Calculated properties

GGA-PBEsol predicts that AlInSb2 [#160] (at 8 gigapascals) has a calculated energy gap of 0.65 eV.
PBE+U gives Sr3Ni2O5 [Immm] (-2.4% biaxial strain in the (100) plane) a calculated energy gap of 0.00 eV.
GW (G₀W₀@PBE) gives AlCl3 [#12] (biaxially strained by +2% in the (001) plane) a calculated energy gap of 7.72 eV.
GFN1-xTB (tight binding) gives WS3 [#129] (at 6 gigapascals) a calculated energy gap of 0.00 eV.
GGA-PBEsol gives BiAlCa2O6 [#225] (at 6 gigapascals) a calculated energy gap of 0.94 eV.
HSE06@PBE gives a sheet of In2SeS a calculated energy gap of 2.60 eV.
HSE06@PBE predicts that BiLi2PF12 [#2] (same cell size and shape as Li2BiAsF12) has a calculated energy gap of 4.57 eV.
GLLB-SC predicts that Sn2GeSeTe2 [P3m1] (+0.5% biaxial strain in the (0001) plane) has a calculated energy gap of 0.36 eV.
PBE+D3(BJ) gives TaMoS4 [P-6m2] (+2.4% biaxial strain in the (0001) plane) a calculated energy gap of 0.00 eV.
HSE06@PBE predicts that ZnMgO2 [#156] (uniaxially strained by -3% along [0001]) has a calculated energy gap of 3.64 eV. In experiments on Mg0.5Zn0.5O (alloy), the band gap is 4.5 eV (film).
mBJ predicts that SiGe [#166] has a calculated energy gap of 0.97 eV. When Si0.5Ge0.5 (alloy, amorphous) is measured, the optical gap is 1.43 eV (film, hydrogenated a-Si,Ge:H, about 50 at.% Ge, magnetron sputtered, Tauc plot).
HSE gives Sr3HfTi2O9 [P-3m1] (-1.5% biaxial strain in the (0001) plane) a calculated energy gap of 3.78 eV.
vdW-DF-cx gives B20 MnSi [#198] (biaxially strained by -1.5% in the (001) plane) a calculated energy gap of 0.00 eV. In experiments on unstrained MnSi (P213), the band gap is 0 eV (a metal, no gap).
PBE+D3(BJ) gives MoSbBr [#187] a calculated energy gap of 0.00 eV.
PBE0@PBE predicts that tetragonal rutile SnO2 (at 8 gigapascals) has a calculated energy gap of 3.89 eV. In experiments on SnO2 (P42/mnm) at ambient pressure, the band gap is 3.6 eV (300 K, optical).
GGA-PBE gives Mo2NbRuO10 [#99] a calculated energy gap of 0.00 eV.
GGA-PBEsol predicts that HfO2 [Pca21] (-1.2% biaxial strain in the (001) plane) has a calculated energy gap of 4.34 eV. As measured, unstrained HfO2 (monoclinic, P21/c) has a band gap of 5.7 eV.
HSE06@PBE gives Zn2SeTe [#160] a calculated energy gap of 1.41 eV. In experiments on ZnSe0.5Te0.5 (alloy, F-43m), the band gap is 2.12 eV.
GGA-PBE predicts that anatase-type ZrO2 [#141] has a calculated energy gap of 3.89 eV. Measurements on ZrO2 (phase not stated) find a band gap of 5.8 eV (gate oxide).
GW (G₀W₀@PBE) predicts that MoSeTe [#187] (biaxially strained by -1% in the (0001) plane) (remark: doubtful) has a calculated energy gap of 0.94 eV.
SCAN predicts that SnInAu3Ni3 [#25] has a calculated energy gap of 0.00 eV.
HSE06@PBE predicts that Li2TaNbO6 [R-3] has a calculated energy gap of 4.83 eV.
GW (G₀W₀@PBE) predicts that AuNa2P [#63] (uniaxially strained by +1% along [001]) has a calculated energy gap of 0.56 eV.
GGA-PBEsol gives Cu2GaAlO4 [P-3m1] (+1% uniaxial strain along [11-20]) a calculated energy gap of 1.34 eV. Experimentally, unstrained CuAl0.5Ga0.5O2 (alloy, R-3m) has a band gap of 2.84 eV (optical absorption).